DFT results

NiWO$_{4}$ (#13); PBE+U; highest spin moment of any atom: 1.720 μB; vs measured: ordered moment = 2.25 μB (for Ni, by neutron diffraction, on a single crystal)
CuCrS2 (R3m), (11-20) surface, 6.9 Å film; PBEsol (remark: doubtful: differences from other cells or methods may come from unequal k-meshes, smearings or other settings); highest spin moment of any atom: 2.598 μB
Cd$_{2}$MnS$_{3}$ (#156); PBEsol (remark: not the ground state); highest spin moment of any atom: 4.614 μB
CdZnS$_{2}$ (#115), substitutional bismuth impurity at the cadmium site, biaxial ε$_{∥}$ = -1.5% on (001), doping level 1/8; PBE+D3; highest spin moment of any atom: 0.165 μB
ramsdellite MnO$_{2}$ (001) surface (#62), 4.6 Å slab; PBE (remark: not the ground state); highest spin moment of any atom: 3.028 μB
Mn$_{3}$O$_{4}$ (#141); PBEsol+U (remark: not the ground state); highest spin moment of any atom: 4.563 μB; vs measured: ordered moment = 3.78 μB (hausmannite, for Mn, 29 K, tetrahedral A site)
SnGeRhVTe$_{6}$, isolated sheet; PBE; highest spin moment of any atom: 1.924 μB
alpha-MnSO$_{4}$; HSE06; highest spin moment of any atom: 4.627 μB; vs measured: ordered moment = 4.8 μB (for Mn, 4.2 K, neutron powder diffraction)
MnCr$_{2}$O$_{4}$ (#216); PBE; highest spin moment of any atom: 4.447 μB
CoCrS$_{2}$Br$_{2}$ (#25), isolated sheet, thickness 1 layer; rev-vdW-DF2; highest spin moment of any atom: 2.763 μB
Ba$_{2}$MnO$_{3}$ (#15); BLYP (remark: not the ground state); highest spin moment of any atom: 4.203 μB
ErTaO4 (I-4m2), (100) surface, 4.0 Å film; PBEsol; highest spin moment of any atom: 2.851 μB
FeMnSSe (11$\bar{2}$0) surface (#160), 5.2 Å slab; HSE06; highest spin moment of any atom: 4.014 μB
AgCrS2 (R3m), (11-20) surface, 3.5 Å film; vdW-DF-cx; highest spin moment of any atom: 3.001 μB
CdTe (#156), neutral cadmium-on-tellurium antisite defect, 36 atoms per supercell; revPBE+D3(BJ); highest spin moment of any atom: 0.000 μB
HfVO4 (P21); r²SCAN; highest spin moment of any atom: 0.849 μB
WSe$_{2}$, neutral tungsten vacancy in a sheet, 36 atoms per supercell; HSE06; highest spin moment of any atom: 0.000 μB
MoTaV2O8 (Cm); r²SCAN; highest spin moment of any atom: 1.493 μB
ScFeCl$_{6}$ (#146), isolated sheet, thickness 1 layer; PBEsol; highest spin moment of any atom: 3.810 μB
CuScAsCl (R3m), sheet, 1 layer; HSE06; highest spin moment of any atom: 0.274 μB
MnZnTe2 (R3m), neutral Te vacancy (next to 3 Mn and 1 Zn), 28-atom cell; LDA (remark: not the ground state); highest spin moment of any atom: 4.697 μB
CsKTeCl$_{6}$ (#216), neutral cesium vacancy, 36 atoms per supercell; PBE; highest spin moment of any atom: 0.031 μB
FePS$_{3}$ (#12), isolated sheet, 2L; PBE; highest spin moment of any atom: 3.208 μB
TiGaCl$_{6}$, isolated sheet; PBE; highest spin moment of any atom: 0.658 μB
CrSiTe3 (R-3), sheet, 2 layers; LDA; highest spin moment of any atom: 2.850 μB
ScLa2FeO6 (R-3); PBE (remark: not the ground state); highest spin moment of any atom: 1.969 μB
GdN, (001)-oriented film, ≈12 Å thick, Gd → Y substitution at the outermost Gd sites; LDA; highest spin moment of any atom: 6.808 μB
spinel CdCr$_{2}$Se$_{4}$ (#227); PBE; highest spin moment of any atom: 3.174 μB
FeYAsS (100) surface (#129), 6.7 Å slab; PBE; highest spin moment of any atom: 2.164 μB
Si, neutral silicon self-interstitial, 54 atoms per supercell; HSE03; highest spin moment of any atom: 0.024 μB
Cr$_{2}$O$_{2}$BrCl, isolated sheet; revPBE; highest spin moment of any atom: 2.401 μB
Gd$_{2}$BiO$_{2}$ (#139); PBEsol; highest spin moment of any atom: 6.764 μB